layered perovskite distrontium ruthenate by vdW-DF3-opt2 → lattice constant a 3.853 angstrom, unit cell dimension c 12.777 angstrom; vs experiment: a = 3.864, c = 12.73 Å (100 K, synchrotron powder XRD)
cubic copper nitride by hybrid DFT (HSE06) → lattice constant a 3.820 angstrom; vs experiment: a = 3.807 Å (ReO3 type)
α-arsenic telluride by revPBE+D3 → lattice constant a 13.853 angstrom, b-axis length 4.008 angstrom, unit cell dimension c 9.568 angstrom, interaxial angle β 96.35 °; vs experiment: a = 14.4 Å (300 K, on the paper's own axes)
tetragonal Mn2Sb (P4/nmm) by PBE0 → lattice constant a 4.308 angstrom, unit cell dimension c 6.552 angstrom; vs experiment: a = 4.078, c = 6.557 Å (Cu2Sb type)
MoI2 (molybdenum diiodide) (Cmce) by DFT (r2SCAN) → lattice constant a 16.666 angstrom, b-axis length 12.799 angstrom, unit cell dimension c 12.792 angstrom; vs experiment: a = 15.803, b = 12.562, c = 12.562 Å (diffraction, on the paper's own axes)
AuCu3-type LuPd3 by hybrid DFT (HSE06) → lattice constant a 4.066 angstrom; vs experiment: a = 4.036 Å (diffraction)
OsGe2 (osmium digermanide) (C2/m) by rev-vdW-DF2 → lattice constant a 9.060 angstrom, b-axis length 3.121 angstrom, unit cell dimension c 7.724 angstrom, interaxial angle β 119.20 °
zircon-type lutetium phosphate by BEEF-vdW → lattice constant a 6.899 angstrom, unit cell dimension c 6.017 angstrom; vs experiment: a = 6.798, c = 5.961 Å (zircon)